Computed values

Task: estimate the hybrid DFT (HSE06) result for tetragonal ordered Rb0.8K0.2F (100) (I4/m) (8.8 Å thick).
Answer: calculated band gap 6.31 eV

Q: What does hybrid DFT (HSE06) give for hexagonal Ti6CoS2 (P-62m)?
A: The calculated band gap is 0.00 eV.

Q: What does hybrid DFT (HSE06) give for tetragonal Ba2Ag2SeTeF2 (P4mm)?
A: The calculated band gap is 2.23 eV.

Task: estimate the sX-LDA result for orthorhombic ordered AlP0.4Sb0.6 (100) (Imm2) (8.3 Å thick).
Answer: calculated band gap 1.38 eV

Q: What does hybrid DFT (HSE06) give for orthorhombic Zr2ZnAl (010) (Amm2) (5.0 Å thick)?
A: The calculated band gap is 0.00 eV.

Q: What does DFT (r2SCAN) give for monoclinic Cu2C2N2SeS (Pm)?
A: The calculated band gap is 2.29 eV.

Q: What does hybrid DFT (HSE06) give for RuSn2 (I4/mcm)?
A: The calculated band gap is 0.00 eV.

Q: What does DFT-PBEsol give for TiPtAl5 (P4/mmm)?
A: The calculated band gap is 0.00 eV.

Task: estimate the r2SCAN+rVV10+SOC result for tetragonal Ta4Rh5In (110) (P4/mmm) (8.1 Å thick).
Answer: calculated band gap 0.00 eV

Task: estimate the DFT-PBEsol result for EuOF (R-3m).
Answer: calculated band gap 0.00 eV

Task: estimate the HSE12s result for monoclinic FeIr2 (100) (C2/m) (14.0 Å thick) (remark: not the ground state).
Answer: calculated band gap 0.00 eV

Task: estimate the DFT (LDA) result for tetragonal LaNiRuGe2 (I-4m2).
Answer: calculated band gap 0.00 eV

Q: What does DFT-PBEsol give for tetragonal Ag2BiO4 (I41/a)?
A: The calculated band gap is 0.00 eV.

Q: What does BEEF-vdW give for monoclinic HfNbCoSi2 (C2/m)?
A: The calculated band gap is 0.00 eV.

Task: estimate the DFT (r2SCAN) result for rhombohedral Cd4ZnSeTe4 (R3m).
Answer: calculated band gap 0.87 eV

Task: estimate the DFT (r2SCAN) result for monoclinic ordered Zr0.5Ti0.5O2 (001) (P21) (15.3 Å thick).
Answer: calculated band gap 2.87 eV
When bulk Zr0.5Ti0.5O2 (alloy, Pbcn) is measured, the band gap is 3.65 eV (diffuse reflectance at room temperature).

Q: What does DFT-PBEsol give for LiGaSi2O6 clinopyroxene (C2/c)?
A: The calculated band gap is 4.48 eV.

Task: estimate the DFT (LDA) result for BiF3 (Cmcm).
Answer: calculated band gap 4.75 eV

Task: estimate the hybrid DFT (HSE06) result for trigonal Cu2Al3 (11-20) (P-3m1) (4.1 Å thick).
Answer: calculated band gap 0.00 eV

Task: estimate the HISS result for orthorhombic Ga5N2P2As (100) (Imm2) (7.3 Å thick).
Answer: calculated band gap 1.53 eV

Q: What does DFT (LDA) give for a sheet of HfSn2S4Se2 (C2/m) (3 layers)?
A: The calculated band gap is 0.24 eV.

Task: estimate the hybrid DFT (HSE06) result for tetragonal Mg4Zr5 (100) (I4/mmm) (9.4 Å thick).
Answer: calculated band gap 0.00 eV

Task: estimate the hybrid DFT (HSE06) result for orthorhombic ordered InTe0.5S0.5 (Pmn21).
Answer: calculated band gap 1.16 eV

Task: estimate the HISS result for orthorhombic CoGa2 (001) (Cmcm) (17.2 Å thick).
Answer: calculated band gap 0.00 eV